First-principles data

Compound; Space group; System; Functional; Remark; Highest phonon wavenumber at q = 0 (without LO–TO splitting) [cm-1]; observed
MgO3Ti; Pnma, no. 62; in the MgSiO3 lattice; MACE-MPA-0 (machine-learned potential); without LO-TO splitting; 949; unstrained MgO3Ti (R-3): highest zone-centre phonon = 714 cm⁻¹ (powder, 293 K, Raman spectroscopy)
AgTi2; I4/mmm, no. 139; uniaxial strain ∥ [100]: -1%; PBEsol; without LO-TO splitting; 295; -
MgCd2Zn2Te5; Imm2; -; PBEsol; without LO-TO splitting; 282; -
Al4In3Sb7; R3m, no. 160; -; PBEsol; without LO-TO splitting; 318; -
La5YAu4In2; I4mm; -; PBEsol; without LO-TO splitting; 146; -
AlCoNbNi; F-43m, no. 216; at p = 3 GPa; HSE06; "doubtful; without LO-TO splitting"; 312; -
Hf3InTi2; Cmmm, no. 65; at p = 6 GPa; PBEsol; without LO-TO splitting; 228; -
1T-Se2V; P-3m1, no. 164; (0001)-plane biaxial strain: -0.8%; LDA; "doubtful; without LO-TO splitting"; 371; -
Ag2GeLaSi; I4mm, no. 107; (001)-plane biaxial strain: +1.2%; HISS; without LO-TO splitting; 368; -
HgMg4SSe4; R3m, no. 160; -; PET-OMAD-S (machine-learned potential); without LO-TO splitting; 354; -
NiCu3In2; P-3m1; +1.2% biaxial strain in the (10-10) plane; MACE-MPA-0 (machine-learned potential); without LO-TO splitting; 182; -
VNb2; I4/mmm; -; r2SCAN; without LO-TO splitting; 204; -
PdB; I4/mmm; -; PBEsol; without LO-TO splitting; 958; -
H2HfSe; R-3m, no. 166; -; rev-vdW-DF2; without LO-TO splitting; 1356; -
O6Pb2TaZr; R3m, no. 160; -; r2SCAN; without LO-TO splitting; 791; -
Sn5SrTe6; C2/m, no. 12; -; PBEsol; without LO-TO splitting; 131; -